Calculated properties

* AlIr₂Mo (#123): PET-OMAD-S (machine-learned potential) volume per atom 14.0 Å³ per atom
* CdKLiS₂ (#156): PET-MAD-S 1.6 (machine-learned potential) arithmetic mean of the Voigt and Reuss shear moduli 20.56 GPa, Young's modulus E in the Hill approximation 52.01 GPa, C11 66.00 GPa, C12 25.46 GPa, C13 22.18 GPa, C33 60.66 GPa
* GePdTe (#216): AM05 D(E) averaged from about 0.2 eV below to about 0.2 eV above E_F 0.204 states/eV per atom, average electron speed at the Fermi level 5.457 10⁵ m/s, arithmetic mean of the Voigt and Reuss shear moduli 20.68 GPa, Young's modulus E in the Hill approximation 57.59 GPa, C11 126.9 GPa, C12 69.96 GPa
* tungsten tetraboride (#194): PBEsol B_0 308 GPa [observed: WB4 (hexagonal hP10, P63/mmc): bulk modulus 262.5 GPa (single crystal, 295 K, single-crystal X-ray diffraction under pressure to 54 GPa)]
* Mo₅TaTi₂ (#139): HSE06 volume per atom 15.7 Å³ per atom
* BeS₄Zn₃ (#121): PET-OMat-S (machine-learned potential) (remark: without LO-TO splitting) highest-frequency Γ mode without LO–TO splitting 505 cm⁻¹
* Se₂Te₆TiZr₃ (#10), (001) biaxial strain, ε = -1%: r2SCAN D(E) averaged from about 0.4 eV below to about 0.4 eV above E_F 0.297 states/eV per atom
* IrRh3 (P-6m2): HSE06 (remark: doubtful: it includes the strain energy of another functional's geometry) heat of formation 0.09 eV atom⁻¹
* BaBi₂CaZn (#36): HISS volume per atom 33.4 Å³ per atom
* CdHgSe₂ (#26): r2SCAN (remark: without LO-TO splitting) highest-frequency Γ mode without LO–TO splitting 186 cm⁻¹
* Co₂Cu₃NiSn₆ (#148): PBEsol heat of formation -0.11 eV atom⁻¹
* ScMn2Si2 (I4/mmm): HSE06 D(E) averaged from about 0.2 eV below to about 0.2 eV above E_F 0.242 states/eV per atom, spin polarization P close to the Fermi level -23.72 %, maximum atom-resolved spin moment 3.885 μ_B
* CsGe₂KPd (#187): PET-OMAD-S (machine-learned potential) volume per atom 40.7 Å³ per atom
* Al₆As₃P₂Sb (#156): PBEsol lowest zone-center optical phonon frequency (negative if imaginary) 39.30 cm⁻¹, average κ_L at 300 K 24.24 W/m-K, in-plane (⊥ c) lattice thermal conductivity at 300 K 30.24 W/m-K, κ_l,avg (300 K, no isotope scattering) 24.34 W/m-K
* ferroelectric LiNbO3 (R3c), +1% biaxial strain in the (11-20) plane, other dimensions held: r2SCAN (remark: without LO-TO splitting) highest-frequency Γ mode without LO–TO splitting 882 cm⁻¹ [observed: unstrained LiNbO3 (R-3): highest zone-centre phonon 738 cm⁻¹ (powder, Raman scattering)]
* AlInN₂ (#156): HSE06 theoretical minimum direct band gap 2.167 eV [observed: Al0.5In0.5N (alloy, wurtzite, P63mc): optical gap 2.56 eV (film, sputtered on sapphire, degenerate n-type 10^20-10^21 cm-3, Burstein-Moss shifted)]